First-principles data

[MACE-MPA-0 (machine-learned potential)] CoScBC [Pmc2₁]: lowest optical phonon frequency at Γ (imaginary shown as negative) = 70.10 cm-1
[DFT (LDA)] Pt₂Li₇ [P3̄1m] (remark: doubtful: it includes the strain energy of another functional's geometry): formation energy from the elements = -0.27 eV per atom
[MACE-MPA-0 (machine-learned potential)] SrVS3 [Pm-3m], on the lattice of SrSiS3: compression modulus = 66 GPa
[DFT-PBEsol] RuPdEuGe₂ [I4̄m2]: crystal density = 9.291 g/cm³, average nearest-neighbor distance = 2.607 Å, a = 4.136 Å, unit cell dimension c = 10.55 Å, average nearest-neighbor distance at the 16-coordinate Eu site = 3.278 Å
[PBEsol+SOC] UAsSe [I4/mmm]: average DOS within approximately ±0.2 eV of the Fermi level = 1.503 states/eV per atom, largest local spin magnetic moment μ_spin = 1.558 Bohr magnetons, largest single-atom μ_orb (magnitude) = 2.150 Bohr magnetons; vs experimental value: UAsSe (ZrSiS type, P4/nmm): ordered moment = 1.5 μB (for U)
[PET-OMat-S (machine-learned potential)] Nb8CuNi3In12 [R-3m]: compression modulus = 123 GPa
[HSE06+D3] ZrS₂ [P6₃mc], -1% biaxial strain parallel to (0001): a = 3.626 Å, unit cell dimension c = 12.19 Å, crystal density = 3.718 g/cm³, average nearest-neighbor distance = 2.548 Å, shortest bond length from Zr to its first coordination sphere = 2.548 Å, maximum first-shell bond length around zirconium = 2.549 Å; vs experimental value: unstrained ZrS2 (hexagonal, P-3m1): density = 3.82 g/cm³ (298 K)
[sX-LDA] Bi₂Sr₂O₇ [C2/m]: calculated direct band gap = 2.872 eV
[HSE12s] Ag₂Se [Cmcm]: calculated energy gap = 1.39 eV; vs experimental value: Ag2Se (P212121): band gap = 0.2 eV (polycrystal)
[hybrid DFT (HSE06)] BaZnHgGa2 [Imm2]: θ_D^el = 223.9 K
[PET-MAD-S 1.6 (machine-learned potential)] In₂HgPt₃ [P4/mmm]: lowest optical phonon frequency at Γ (imaginary shown as negative) = 42.92 cm-1
[DFT (r2SCAN)] Co4NiPt4Cu [Cm], at 3 GPa: magnetization M = 1.00 μB per atom